Calculated properties

Mg<sub>2</sub>Bi<sub>2</sub>O<sub>7</sub> in C2/m by HSE06 -> computed band gap E<sub>g</sub> 2.19 eV
Ba<sub>3</sub>Lu<sub>2</sub>O<sub>6</sub> in I4/mmm by HSE06 -> computed band gap E<sub>g</sub> 3.89 eV
Ca<sub>3</sub>PbTe<sub>2</sub>Br<sub>4</sub> in Pm by HSE06 -> computed band gap E<sub>g</sub> 3.31 eV
Hf<sub>3</sub>VSi<sub>2</sub> in Cmmm by HSE06 -> computed band gap E<sub>g</sub> 0.00 eV
ordered Mg<sub>0.75</sub>Zn<sub>0.25</sub>O in P3m1, +2% [0001] uniaxial strain, lateral dimensions fixed by HSE06 -> computed band gap E<sub>g</sub> 3.64 eV
Ti4S2Se5Te in P3m1 by HSE06+D3(BJ) -> computed band gap E<sub>g</sub> 0.00 eV
ZrO2 in Pbca, on the lattice of SnO2 by HISS -> computed band gap E<sub>g</sub> 6.45 eV; vs lab value: unstrained ZrO2 (monoclinic, P21/c): band gap 5.83 eV (direct)
HfZn<sub>3</sub>Ga<sub>3</sub> in R-3m, cell parameters taken from VZn<sub>3</sub>Ga<sub>3</sub> by HSE06 -> computed band gap E<sub>g</sub> 0.00 eV
Zr2Ti3VO2 in Imm2, -2.4% uniaxial strain along [010] by r2SCAN -> computed band gap E<sub>g</sub> 0.00 eV
CdBe<sub>3</sub>S<sub>3</sub>Se in Pmm2, +3% [100] uniaxial strain, lateral dimensions fixed by DD-RSH-CAM -> computed band gap E<sub>g</sub> 4.07 eV
K<sub>2</sub>FeGeTe<sub>4</sub> in I-42m by HSE06 (remark: doubtful: the cell isn't fully relaxed) -> computed band gap E<sub>g</sub> 0.92 eV
PdAuIn<sub>2</sub> in P-3m1, (0001)-plane biaxial strain: +3%, cell clamped out of plane by HSE06 -> computed band gap E<sub>g</sub> 0.00 eV
Bi<sub>4</sub>O<sub>7</sub> in P-1, -2% (001) biaxial strain by GW (G0W0@r2SCAN) -> computed band gap E<sub>g</sub> 2.33 eV; vs lab value: unstrained Bi4O7 (P-1): band gap 1.89 eV (optical gap quoted from earlier work)
HfSe<sub>3</sub> in P2<sub>1</sub>/m, -1% (001) biaxial strain by HSE06+D3(BJ) (remark: doubtful: the result may have an error that comes from the set-up or the analysis) -> computed band gap E<sub>g</sub> 0.35 eV; vs lab value: unstrained HfSe3 (ZrSe3 type, P21/m): optical gap 1.02 eV (diffuse reflectance spectroscopy)
AlB2-type ZrB<sub>2</sub>, uniaxial strain ε = -2.4% along [1-100] by PBEsol -> computed band gap E<sub>g</sub> 0.00 eV
ZrAgZn<sub>2</sub> in F-43m by PBEsol+SOC -> computed band gap E<sub>g</sub> 0.00 eV
Cd<sub>6</sub>Se<sub>3</sub>TeS<sub>2</sub> in P31m by HISS -> computed band gap E<sub>g</sub> 2.16 eV
CaGa2S3Se in P1 by r2SCAN -> computed band gap E<sub>g</sub> 3.41 eV
CSi<sub>7</sub> in Amm2 by GFN1-xTB (tight binding) -> computed band gap E<sub>g</sub> 0.00 eV
Mg<sub>2</sub>Cd<sub>3</sub>Se<sub>3</sub>Te<sub>2</sub> in R3m, uniaxial strain ε = -3.6% along [0001] by HSE06 -> computed band gap E<sub>g</sub> 1.35 eV
Rb<sub>2</sub>CaThO<sub>4</sub> in P2/m by r2SCAN+D4+SOC -> computed band gap E<sub>g</sub> 3.51 eV
Cd<sub>2</sub>Be<sub>4</sub>S<sub>3</sub>Se<sub>3</sub> in P3m1 by r2SCAN+rVV10 -> computed band gap E<sub>g</sub> 2.51 eV
In3Au4Sn in Im-3m by HSE06 -> computed band gap E<sub>g</sub> 0.00 eV
Ta<sub>5</sub>V in P4/mmm, uniaxial strain ε = +3% along [110] by HSE06 -> computed band gap E<sub>g</sub> 0.00 eV